{"formula": "NiO", "sg": "F-43m", "xc": "rigid-ion Morse (force field)", "shear modulus (Hill average) [GPa]": 33.75, "Young's modulus (Hill average) [GPa]": 93.88, "elastic constant C11 [GPa]": 160.4, "elastic constant C12 [GPa]": 135.0, "elastic constant C44 [GPa]": 63.27, "expt.": "NiO (Fm-3m): shear modulus = 90.8 GPa (at 298 K, from the elastic constants), Young's modulus = 231.9 GPa (single crystal, 298 K)"}
{"formula": "Ni2Cu3", "sg": "R-3m", "case": "+3% uniaxial strain along [0001], other dimensions held", "xc": "PBEsol", "density of states within about 0.2 eV of the Fermi level [states/eV per atom]": 0.710, "spin polarisation near the Fermi level [%]": -12.22, "energy relative to the unstrained cell [meV/atom]": 9.940, "uniaxial stress, positive in tension [GPa]": 9.281}
{"formula": "Mg3ZnSe4", "sg": "P3m1", "xc": "PET-OMAD-S (machine-learned potential)", "energy of formation [eV per atom]": -1.07}
{"formula": "Bi2Sn3", "sg": "Pn-3m", "case": "under 1 GPa", "xc": "PBEsol", "volume [Å³ per atom]": 36.5}
{"formula": "Ca2Mg4PBi3", "sg": "Cm", "xc": "HSE06@PBE", "calculated smallest direct gap [eV]": 1.067}
{"formula": "Al2Ga3InN6", "sg": "Cm", "case": "uniaxial [100] strain of -1%", "xc": "MACE-MPA-0 (machine-learned potential)", "energy relative to the unstrained cell [meV/atom]": 0.950, "uniaxial stress, positive in tension [GPa]": -2.535}
{"formula": "InBr", "sg": "Cmcm", "xc": "HSE06@PBE", "calculated band gap [eV]": 1.49, "expt.": "band gap = 2.13 eV (an indirect exciton gap, at 2 K, by wavelength-modulated absorption, on a single crystal)"}
{"formula": "Pb5SnS4Se2", "sg": "C2/m", "xc": "PW91", "remark": "doubtful: it includes the strain energy of another functional's geometry", "energy of formation [eV per atom]": -0.54}